Simulation summary

| Compound | Symmetry | Case | Theory | Remark | Result | measured |
|---|---|---|---|---|---|---|
| HfSnGe2O8 | Cmmm | - | DFT (PBEsol) | - | transverse sound velocity vt of the polycrystalline aggregate 3.882 km s⁻¹; Debye temperature from elastic constants 581.3 K | - |
| delafossite AgInO2 | R-3m | - | DFT (r2SCAN) | - | mean atomic volume 15 Å³ per atom | volume = 14.63 Å³/atom (diffraction) |
| Zr3S5Te | P3m1 | +1.5% uniaxial strain along [11-20] | r2SCAN+D3(BJ) | - | a 3.721 Å; unit-cell edge length c 18.03 Å; density 4.277 g/cm^3; mean distance to the closest neighbouring atom 2.596 Å; smallest first-neighbour distance of tellurium 2.891 Å; maximum first-shell Te–neighbour separation r_max 2.907 Å | - |
| TiIrHgAl | F-43m | - | rVV10 | - | near-Fermi-level density of states (DOS, window half-width ≈ 0.2 eV) 0.555 states/eV per atom; mean Fermi velocity ⟨vF⟩ 2.506 10⁵ m/s; stiffness matrix element C11 141.7 GPa; stiffness matrix element C12 156.2 GPa; stiffness matrix element C44 38.00 GPa | - |
| Y3InN | Pm-3m | - | BEEF-vdW | - | calculated bandgap 0.0 eV | - |
| LiNbOsSi | F-43m | - | DFT-LDA | - | bulk modulus B0 216 GPa | - |
| Pb4SnTe5 | Immm | - | OFR2 | - | calculated bandgap 0.7 eV | Pb0.8Sn0.2Te (alloy, Fm-3m): band gap = 0.21 eV (300 K, p-type, electrolyte contact, near-surface region, capacitance-voltage extrapolation) |
| Sc5In3N8 | Immm | - | BEEF-vdW | doubtful: it includes the strain energy of another functional's geometry | heat of formation -1.0 eV/atom | - |
| KAgCdS2 | P2/c | - | r2SCAN+D4+SOC | - | mean atomic volume 26 Å³ per atom | - |
| Ga3PO7 | R3m | - | hybrid DFT (HSE06) | - | calculated bandgap 5.4 eV | - |
| Ac4Se3SCl4 | P-43m | - | EV93 | - | CBM effective mass 0.77 m_e | - |
| NiPtCl6 | R-3 | - | hybrid DFT (HSE06) | - | mean atomic volume 21 Å³ per atom | - |
| GeSi4C5 | Imm2 | - | DFT (PBEsol) | - | bulk modulus B0 214 GPa | - |
| VNb2 | Cmmm | - | DFT (r2SCAN) | - | density 7.934 g/cm^3; mean distance to the closest neighbouring atom 2.701 Å; a 4.577 Å; b-axis lattice constant 13.47 Å; unit-cell edge length c 3.214 Å; mean V-site bond distance (CN = 8) 2.765 Å | - |
| α-bismuth oxide | - | -0.8% equibiaxial strain in (001) | DFT (r2SCAN) | - | mean atomic volume 17 Å³ per atom | unstrained Bi2O3 (P21/c): volume = 16.47 Å³/atom (diffraction) |
| Y2N | I41/amd | - | OFR2 | - | near-Fermi-level density of states (DOS, window half-width ≈ 0.2 eV) 0.988 states/eV per atom | - |